First-principles data

DFT-PBEsol predicts that CsY2TlSe4 (space group P-6m2) has a lowest ω<sub>opt</sub>(Γ) (< 0 if imaginary) of 37.42 cm^-1, an average ε<sub>∞</sub> of 6.990, a direction-averaged n(0) of 2.644 and a n<sub>e</sub> − n<sub>o</sub> of -0.089. DFT-PBEsol predicts that BaTi<sub>2</sub>P<sub>2</sub> (space group I4/mmm) has a DOS within ~0.2 eV of E<sub>F</sub> of 0.873 states/eV per atom, an isotropic shear modulus μ (Hill approximation) of 34.40 GPa, a Young's modulus (Voigt–Reuss–Hill average) of 87.97 GPa, a C<sub>11</sub> of 101.5 GPa, a C<sub>12</sub> of 68.25 GPa and a C<sub>13</sub> of 40.17 GPa. DFT-HSE06 gives Ga<sub>2</sub>LuAlS<sub>6</sub> (space group R3) a computed E<sub>g</sub> of 2.08 eV. DFT-PBEsol gives GaBP2 (space group P-4m2) (+0.8% uniaxial strain along [100]) a strain energy of 0.581 meV/atom and an axial stress under uniaxial loading (tensile positive) of 1.652 GPa. DFT-r2SCAN predicts that CaSn<sub>2</sub> (space group P-3m1) (+4.5% axial strain along [11-20] at fixed cross-section) (remark: without LO-TO splitting) has a maximum zone-center phonon frequency (no LO-TO splitting) of 161 cm^-1. PET-OMAD-S (machine-learned potential) gives tetragonal silicon(IV) sulfide (space group I-42d) (remark: without LO-TO splitting) a maximum zone-center phonon frequency (no LO-TO splitting) of 538 cm^-1. As measured, SiS2 (bulk chain structure of edge-sharing tetrahedra, Ibam) has a highest zone-centre phonon of 630 cm⁻¹ (Raman). DFT-PBEsol gives HfZrO4 (space group Pmn21) (+1.5% uniaxial strain along [100]) a volume per atom of 9.9 Å³/atom. DFT-PBEsol predicts that PdCoO<sub>2</sub> delafossite (+0.5% [0001] uniaxial strain) (remark: doubtful: two programs disagree under PBEsol) has an intraband plasma energy for polarisation parallel to the c axis of 0.368 eV and a c-axis resistivity–mean free path product of 1594 10⁻¹⁶ Ω m². When unstrained PdCoO2 (R-3m) is measured, the plasma energy is 0.285 eV (single crystal, along c, 295 K, polarized reflectance). HSE03 gives Sn2GePb5 (space group Pm) (+4.5% biaxial strain in the (001) plane, other dimensions held) a computed E<sub>g</sub> of 0.00 eV. DFT-r2SCAN predicts that Cd2C3 (space group C2/m) has a volume per atom of 15.0 Å³/atom. DFT-r2SCAN predicts that dinickel boride (Ni<sub>2</sub>B) (space group I4/mcm) has a volume per atom of 8.5 Å³/atom. When it is measured, the volume is 8.82 Å³/atom (diffraction). AM05 predicts that Sc<sub>4</sub>SnC<sub>2</sub>Sb (space group P-6m2) (remark: doubtful: it includes the strain energy of another functional's geometry) has a ΔH<sub>f</sub> of -0.74 eV per atom.